DFT results

compound  symmetry  case  theory  remark  calculated band gap Eg [eV]  measured
tetragonal Nb₅MoSn₂  P4̄m2, No. 115  -  HISS+SOC  -  0.0  -
tetragonal LaPtGe₃  I4mm, No. 107  [001] axis strained uniaxially by +3%  HSE06 hybrid DFT  -  0.0  -
rhombohedral BaAsO₃  R3m, No. 160  -  HSE06 hybrid DFT  doubtful: two programs disagree under PBEsol  2.9  -
rhombohedral MgCd₂ZnSe₄  R3m, No. 160  same cell size and shape as MgCd₂ZnS₄  M06-2X  -  4.9  -
trigonal MgCd₂S₃  P3̄m1, No. 164  under biaxial strain of -0.5% in the (0001) plane  r2SCANh  -  2.0  -
Ca3STe2  I4/mmm  on the lattice of Sr3STe2  HSE06 hybrid DFT  -  2.8  -
trigonal InAl₂NP₂  P3m1, No. 156  under an applied pressure of 8 GPa  rVV10  -  0.2  -
rhombohedral MgCdS₂  R3m, No. 160  under uniaxial strain of +1% in the [0001] direction, other dimensions fixed  evGW0@r2SCAN  -  3.4  -
cubic MgHfIrIn  F4̄3m, No. 216  -  HLE17  -  0.4  -
rhombohedral SnHfO₃  R3m, No. 160  -  DFT-LDA  -  2.6  -
hexagonal cadmium sulphide  -  shear strain of +0.75% between the [0001] and [11̄00] directions  DFT (PBEsol)  -  1.1  unstrained CdS (P63mc): band gap = 2.4 eV (295 K)
zircon lutetium orthovanadate  -  -  DD-r2SCANH  -  5.4  band gap = 3.79 eV (normal-incidence reflectance maximum)
trigonal AlSiP  P3m1, No. 156  under biaxial strain of -4.5% in the (0001) plane  B3LYP  -  1.9  -
trigonal Ta₅TiC₃  P3m1, No. 156  -  r2SCAN+D3(BJ)-ATM  -  0.0  -
cubic RuCo₂Ga  Fm3̄m, No. 225  same cell size and shape as FeCo₂Ga  HSE06 hybrid DFT  -  0.0  -
monoclinic Ge₃S₅Se  Cm, No. 8  -  HSE06 hybrid DFT  -  0.9  -